HSE06 gives Li₇Cu (space group No. 65) (remark: doubtful: it includes the strain energy of another functional's geometry) an E_form of 0.01 eV per atom.
r2SCAN predicts that Mn4Pt2LiCu (space group C222) has an E_form of -0.46 eV per atom.
PBEsol gives CdTiBr6 (space group R-3) an E_form of -1.16 eV per atom.
In experiments on NiSe2 (Pa-3), the formation enthalpy is -109 kJ/mol (give or take 0.044, at 298 K). rVV10 predicts that NiSe₂ (nickel diselenide) (space group No. 205) has an E_form of -0.21 eV per atom.
r2SCAN predicts that TiFe3Ga2 (space group P4/mmm) (remark: doubtful: it relaxed to a cell whose proportions differ from the given one's by over 8%) has an E_form of -0.11 eV per atom.
N12 gives Cd₆SSe₂Te₃ (space group No. 25) an E_form of -0.44 eV per atom.
LDA gives YCrCo₆ (space group No. 123) (remark: doubtful) an E_form of 0.04 eV per atom.
LDA predicts that Ga₃Al₅N₇P (space group No. 156) (remark: doubtful: it includes the strain energy of another functional's geometry) has an E_form of -1.08 eV per atom.
HSE06 predicts that ScTiTaO₆ (space group No. 163) (remark: doubtful: it includes the strain energy of another functional's geometry) has an E_form of -3.28 eV per atom.
RPA@r2SCAN predicts that ordered Mo₀.₁₂₅W₀.₈₇₅ (space group No. 123) has an E_form of -0.01 eV per atom.
rev-vdW-DF2 predicts that ZrSnSe₂Te₂ (space group No. 164) has an E_form of -0.62 eV per atom.
optB86b-vdW gives C₁₆H₂₂Br₆F₂N₂Sn (space group No. 2) (remark: doubtful: it includes the strain energy of another functional's geometry) an E_form of -0.33 eV per atom.
TM predicts that NbWRu2Ni2 (space group Imm2) (remark: doubtful: it includes the strain energy of another functional's geometry) has an E_form of 0.01 eV per atom.
rev-vdW-DF2 predicts that HfSnS₄ (space group No. 12) has an E_form of -1.06 eV per atom.
PBEsol gives CrPd3Au (space group C2/c) (spins ferromagnetic) an E_form of -0.02 eV per atom.
HSE06 gives Ba3La6Fe2Co (space group P-31m) an E_form of 0.40 eV per atom.
PBEsol predicts that U2NiCdSn2 (space group P-6m2) has an E_form of 0.01 eV per atom.
optB88-vdW gives BaTlO₃ (space group No. 221) an E_form of -1.59 eV per atom.
HSE06 predicts that K₂Li₂MoO₄ (space group No. 12) (remark: doubtful: it includes the strain energy of another functional's geometry) has an E_form of -1.76 eV per atom.
r2SCAN gives PbZrPI (space group No. 160) an E_form of -0.64 eV per atom.
HSE06 gives Ba₄CoNi₃Ga₈ (space group No. 8) an E_form of -0.37 eV per atom.
vdW-DF3-opt1 predicts that BaAuSeF (space group No. 129) has an E_form of -2.02 eV per atom.
MS2 gives NbMo₅Ir₂ (space group No. 115) (remark: doubtful: it includes the strain energy of another functional's geometry) an E_form of -0.12 eV per atom.
PET-OMat-S (machine-learned potential) gives Ta₂W₂Ir (space group No. 139) an E_form of -0.24 eV per atom.
HSE06 predicts that LaTiTaO6 (space group P-31c) has an E_form of -3.37 eV per atom.
r2SCAN predicts that Ti4Ag3Au5 (space group Imm2) has an E_form of -0.23 eV per atom.
PBEsol predicts that CdZn₂Te₃ (space group No. 156) has an E_form of -0.38 eV per atom.
r2SCAN gives SnSiP2 (space group I-42d) an E_form of 0.06 eV per atom.
r2SCAN+rVV10 gives Ga₄Al₄P₅As₃ (space group No. 156) (remark: doubtful: it includes the strain energy of another functional's geometry) an E_form of -0.56 eV per atom.
HSE06 gives PbSnCdSe₃ (space group No. 44) (remark: doubtful: it includes the strain energy of another functional's geometry) an E_form of -0.52 eV per atom.
r2SCAN predicts that Mg3HgZnTe5 (space group R3m) has an E_form of -0.77 eV per atom.
PBEsol predicts that BaRuN3 (space group Cmcm) has an E_form of -0.39 eV per atom.